1. tetragonal Cu2PuSi2 (space group I4/mmm): r2SCAN magnetic moment 0.00 μ_B/atom
2. RuCoPtAl (space group F-43m): HSE06 magnetic moment 0.73 μ_B/atom
3. tetragonal MnNi2Pt (space group P4/mmm): r2SCAN magnetic moment 1.36 μ_B/atom
4. orthorhombic AlO4VZn (space group Imma), spins ferromagnetic: r2SCAN magnetic moment 0.29 μ_B/atom
5. MoNi7 (space group Fm-3m), -3% biaxial strain in the (001) plane: r2SCAN magnetic moment 0.28 μ_B/atom
6. cubic Ba2MnS6U (space group Fm-3m), +0.5% uniaxial strain along [110]: PBEsol magnetic moment 0.50 μ_B/atom
7. tetragonal MnNi4Sb3Y2 (space group P-4m2): HSE06 magnetic moment 0.45 μ_B/atom
8. monoclinic AgBaCrTe3 (space group P2_1/m), spins ferromagnetic: rSCAN magnetic moment 0.50 μ_B/atom
9. monoclinic Co2CuNi2Ru2 (space group Pm): HSE06 magnetic moment 1.22 μ_B/atom
10. tetragonal LiNi8 (space group I4/mmm): HSE06 magnetic moment 0.66 μ_B/atom
11. orthorhombic Al3Mn2Zn3 (space group Pmmm): AM05 magnetic moment 0.62 μ_B/atom
12. hexagonal CoFeSn (space group P6_3/mmc): PBEsol+SOC magnetic moment 1.03 μ_B/atom [expt.: saturation moment per atom = 0.8567 μB (polycrystal, 5 K, SQUID magnetometry)]
13. orthorhombic Fe3Mn3NiPd (space group Cmcm), at 4.5 GPa: MS-B86bl magnetic moment 2.05 μ_B/atom
14. orthorhombic Co4Fe4NiPt (space group Amm2): r2SCAN magnetic moment 1.94 μ_B/atom
15. tetragonal Co3IrNi4 (space group P4/mmm): PBEsol magnetic moment 0.92 μ_B/atom
16. monoclinic O8RhSSe (space group Cm), at 2 GPa: vdW-DF-C09 magnetic moment 0.09 μ_B/atom
17. rhombohedral CoSi2Ti2V (space group R3m): PBEsol+SOC magnetic moment 0.25 μ_B/atom
18. rhombohedral Co4Ga3Ge (space group R-3m): HSE06 magnetic moment 0.40 μ_B/atom
19. MnPtCu2 (space group P4/mmm), at 7.5 GPa: HISS magnetic moment 1.19 μ_B/atom
20. tetragonal Br5Cs2IMo (space group I4mm): OFR2 magnetic moment 0.22 μ_B/atom
21. tetragonal Li2MnSiTe4 (space group I-42m), on the lattice of MgLi2SiTe4: TASK magnetic moment 0.63 μ_B/atom
22. orthorhombic Al2CoO8Se (space group Cmmm), on the lattice of CoAl2TeO8: HSE06 magnetic moment 0.08 μ_B/atom
23. rhombohedral BiF6Mo (space group R-3): MGGAC magnetic moment 0.38 μ_B/atom
24. cubic I6K2Mn (space group Fm-3m): PBEsol magnetic moment 0.35 μ_B/atom
25. tetragonal As4La2MnPt3 (space group P-4m2), spins ferromagnetic: LAK magnetic moment 0.43 μ_B/atom
26. Cr2OTeCl2 (space group Pmmn), at 1 GPa: PBEsol magnetic moment 1.07 μ_B/atom
27. tetragonal Fe2S6Te (space group P4_2/mnm), at 15 GPa: r2SCAN magnetic moment 0.36 μ_B/atom
28. tetragonal MgNi8 (space group I4/mmm), spins ferromagnetic: r2SCAN magnetic moment 0.51 μ_B/atom
29. cubic Co4FeTa (space group F-43m), on the lattice of HfFeCo4: HSE06 magnetic moment 1.56 μ_B/atom
30. PbCrF6 (space group I4/mmm), on the lattice of PbMoF6: r2SCAN magnetic moment 0.25 μ_B/atom
31. hexagonal AuGd3In3Pt2 (space group P-62m), on the lattice of La3Pt2AuIn3: v2-sregTM magnetic moment 2.42 μ_B/atom
32. YFeIn (space group C2/m), at 4 GPa: r2SCAN magnetic moment 0.37 μ_B/atom